Compound	Symmetry	Case	lab value	Method	Remark	Result
Li3Y3Pd2PtSi3	Cm	Cm order	-	HSE	doubtful: it includes the strain energy of another functional's geometry	energy relative to the ordered Imm2 structure -0.095 meV/atom
V2Ni3Pd3	Fmmm, no. 69	-	-	optB88-vdW	-	total magnetic moment per atom 0.29 μB per atom
Se	Cmme	at 6 GPa	Se (P21/c) at ambient pressure: volume = 30.13 Å³/atom (diffraction)	HSE06+D3(BJ)	-	V/N 19.6 Å³ per atom
PtPd2Cu9	I4/mmm	I4/mmm order with 67% unlike pairs	-	r²SCAN	-	ΔEf -0.13 eV/atom
NbRuCoGa	F-43m, no. 216	-	-	LAK	-	total magnetic moment per atom 0.25 μB per atom
Ba2CuO3	Immm, no. 71	(001) in-plane biaxial strain of +1.2%	-	GGA-PBEsol	-	R at 589 nm 16.02 %; real refractive index (589 nm) 2.232; extinction coefficient at 589 nm 0.430; real refractive index (193 nm) 2.192; extinction coefficient at 193 nm 0.726
MnCo2	Fd-3m, no. 227	-	-	GGA-PBEsol	-	elastic stiffness c44 94.21 GPa; maximum site-projected spin moment 3.349 μ_B; Hill-averaged Poisson ratio 0.330; speed of sound (longitudinal, polycrystalline) 5.760 km/s; transverse wave speed cT in a polycrystalline solid 2.903 km/s; Debye temperature (elastic) 428.2 K
ordered TiSi0.5Ge0.5	Pmmm, no. 47	-	-	DFT-LDA	-	calculated energy gap 0.00 eV
La4PTe2Se	P2/m, no. 10	using the La4PTe2S cell parameters	-	GGA-PBEsol	-	electronic DOS in a window of about ±0.2 eV centered on the Fermi energy 0.453 states/eV per atom; Voigt–Reuss–Hill shear modulus 36.89 GPa; Hill-averaged Young's modulus 95.39 GPa; Hill-averaged Poisson ratio 0.293; speed of sound (longitudinal, polycrystalline) 4.366 km/s; transverse wave speed cT in a polycrystalline solid 2.363 km/s
Y2Pt6B	Fm-3m, no. 225	using the Sc2Pt6B cell parameters	-	HSE	-	calculated energy gap 0.00 eV
CoW	Pm-3m, no. 221	-	-	RPA@PBEsol	not the ground state; doubtful: it includes the strain energy of another functional's geometry	ΔEf 0.39 eV/atom
ThZrTiO6	Cm, no. 8	uniaxial strain ε = +0.8% along [100]	-	HSE	-	V/N 13.8 Å³ per atom